Calculations on the (210) surface of orthorhombic Y₅Pt₂In₄ in #55 with r2SCAN meta-GGA yield a surface energy γ of 1.22 J/m².

With r2SCAN meta-GGA, we obtain for triclinic Sr₄SnSi₃N₈ in #1 a net magnetic moment μ of 0.00 μ_B/atom.

With r2SCAN+rVV10, we obtain for tetragonal HgIn₂SnP₄ in #121 an average surface energy of the equilibrium crystal shape of 0.81 J/m², a Wulff area ratio A_{hkl}/A_total for the dominant form of 22 %, a degree of flatness of the equilibrium particle shape of 1.09, an equilibrium crystal shape (ECS) elongation of 1, a sphericity Ψ of the equilibrium particle shape of 0.96 and a formation energy of a 5-nanometer particle of -0.015 eV per atom.

Calculations on rhombohedral RbDySe₂ in #166 with the study of doping limits (r2SCAN+rVV10, against HSE06's band edges) yield a p-type doping limit above the VBM of -0.45 eV, a depth of the n-type pinning level below the bottom of the conduction band of -0.95 eV and a larger of the doping-limit offsets EC − E_lim(n) and E_lim(p) − EV of -0.45 eV.

With r2SCAN meta-GGA, we obtain for tetragonal Rb₂PdGeO₄ in #84 a theoretical density of 4.97 g cm⁻³, a formation energy with respect to competing phases of 99 meV per atom and a cohesive energy per atom of 4.05 eV per atom.

Calculations on trigonal BaZn₃Se₄ in #152 with r2SCAN+rVV10 yield a shear modulus G of 26 GPa and an E of 66 GPa.

Calculations on the (111) surface of orthorhombic V₅B₆ in #65 with r2SCAN meta-GGA yield a vacuum work function of 4.66 eV.

With PBEsol ΔSCF, scaled to measurement, we obtain for orthorhombic Sr₂LaAlO₅ in #57 an estimated lowest 4f→5d absorption energy of Ce³⁺ of 2.83 eV.

Calculations on trigonal Sr₂Ni in #164 with r2SCAN+rVV10 yield a V/N of 36.8 A^3/atom.

Calculations on Mn3Pd in Pm-3n with r2SCAN meta-GGA yield a site magnetic moment (max.) of 3.74 μB, a magnetization of 0.00 T, a modulus of the electron spin polarization P(EF) of 0.00 % and a magnetic energy difference ΔE = E_other − EFM (lowest-energy other order) of -308 meV per magnetic atom.

With r2SCAN meta-GGA, we obtain for monoclinic cobalt diantimonide (nonmagnetic calculation) a V/N of 20.1 A^3/atom.

Experimentally, LiInSe2 (Pna21) has a band gap of 2.85 eV. Calculations on cubic LiInSe₂ (LISe) in #227 with G0W0 with spin-orbit coupling yield a calculated energy band gap of 1.97 eV.

With HSE06 hybrid DFT, we obtain for tetragonal Li₂ZnGe₅ in #122 a calculated energy band gap of 0.58 eV.

With r2SCAN meta-GGA, we obtain for Ti4Mo3Co in R-3m a calculated energy band gap of 0.00 eV.

With HSE06 hybrid DFT, we obtain for monoclinic Lu₂WO₆ in #13 a calculated smallest valence-to-conduction band separation at the same k-point of 4.75 eV.

With RPBE, we obtain for the (101̄1) surface of rhombohedral Eu₃Pt₂ in #148 an adsorption energy of intact N₂ (RPBE) of -0.35 eV.